Q: What does DFT-HSE06 give for ZrTi2Pt2NiGe3 (Cm)?
A: The volume is 17.2 Å³ per atom.

Task: estimate the SevenNet-0 (machine-learned potential) result for Au3RbSi (R3m).
Answer: volume 24.5 Å³ per atom

Task: estimate the DFT-r2SCAN result for F6MgMnRb2 (P4/mmm) (remark: not the ground state).
Answer: volume 14.2 Å³ per atom

Q: What does DFT-HSE06 give for Bi6ClIO8 (I4/mmm)?
A: The volume is 18.6 Å³ per atom.

Task: estimate the DFT-PBEsol result for NbIr (Pmma).
Answer: volume 15.6 Å³ per atom
Experiment gives NbIr (P4/mmm) a volume of 15.68 Å³/atom (diffraction).

Q: What does DFT-HSE06 give for C6MoNb5 (P-62m)?
A: The volume is 11.2 Å³ per atom.

Q: What does DFT-r2SCAN give for AsLa4PSe2 (C2)?
A: The volume is 28.7 Å³ per atom.

Q: What does rVV10 give for CoSeS (P3m1)?
A: The volume is 17.3 Å³ per atom.

Q: What does DFT-r2SCAN give for AtBa2NaO6 (Fm-3m)?
A: The volume is 15.3 Å³ per atom.

Task: estimate the PET-MAD-S 1.6 (machine-learned potential) result for Hf2V3W4 (Immm).
Answer: volume 16.2 Å³ per atom

Q: What does DFT-r2SCAN give for Al12CoCu (Cmmm)?
A: The volume is 14.8 Å³ per atom.

Task: estimate the PET-OMat-S (machine-learned potential) result for Ti4VFe5 (P4/mmm).
Answer: volume 12.7 Å³ per atom

Q: What does MACE-MPA-0 (machine-learned potential) give for AsCuGa2Se2 (Cmc21)?
A: The volume is 23.1 Å³ per atom.

Task: estimate the DFT-r2SCAN result for GaLiSSe (I212121).
Answer: volume 21.5 Å³ per atom

Q: What does PET-OMat-S (machine-learned potential) give for Mg4HfZr3Rh4Ga4 (P-43m)?
A: The volume is 17.3 Å³ per atom.

Task: estimate the DFT-r2SCAN result for Ag5SeTe2 (C2/c).
Answer: volume 26.2 Å³ per atom

Task: estimate the SCAN+rVV10 result for IrMo (P4/mmm).
Answer: volume 14.3 Å³ per atom
Experiment gives IrMo (Pmma) a volume of 14.64 Å³/atom (diffraction).

Q: What does DFT-HSE06 give for C2N4Si (Pn-3m)?
A: The volume is 20.9 Å³ per atom.

Task: estimate the PET-OMAD-S (machine-learned potential) result for Ag2HgSe2SnTe2 (Fmm2).
Answer: volume 30.1 Å³ per atom

Task: estimate the DFT-HSE06 result for In3NiPd2 (P4/mmm).
Answer: volume 16.7 Å³ per atom

Task: estimate the LAK result for Ta6OsRu (P4/mmm).
Answer: volume 17.6 Å³ per atom

Task: estimate the DFT-PBEsol result for Cu4LaS4Te4Y3 (P1).
Answer: volume 21.2 Å³ per atom

Q: What does r2SCAN+D3(BJ) give for aluminum selenide (Al2Se3) (P3m1)?
A: The volume is 22.8 Å³ per atom.
As measured, Al2Se3 (Cc) has a volume of 24.63 Å³/atom (diffraction).

Task: estimate the MACE-MPA-0 (machine-learned potential) result for Ag2Bi2Sr (P4/nmm).
Answer: volume 29.1 Å³ per atom

Q: What does DFT-HSE06 give for Al7BSb8 (Imm2)?
A: The volume is 29.3 Å³ per atom.

Task: estimate the DFT-r2SCAN result for Al2As2GaP (Immm).
Answer: volume 17.7 Å³ per atom

Q: What does DFT-PBEsol give for Al2GaIn3N4P2 (C2) (remark: doubtful: it relaxed to a cell whose proportions differ from the given one's by over 8%)?
A: The volume is 15.9 Å³ per atom.

Task: estimate the DFT-HSE06 result for AlAs4GaIn2O2Rb4 (P1).
Answer: volume 26.3 Å³ per atom

Task: estimate the r2SCAN+rVV10 result for Ga2Al3PAs4 (R3m).
Answer: volume 22.2 Å³ per atom

Task: estimate the rVV10 result for HfSnS4 (Pmc21).
Answer: volume 23.5 Å³ per atom

Task: estimate the DFT-PBEsol result for Al3CuHf3Ir2 (P-62m).
Answer: volume 16.5 Å³ per atom

Q: What does DFT-PBEsol give for AuBiTe (P213)?
A: The volume is 27.1 Å³ per atom.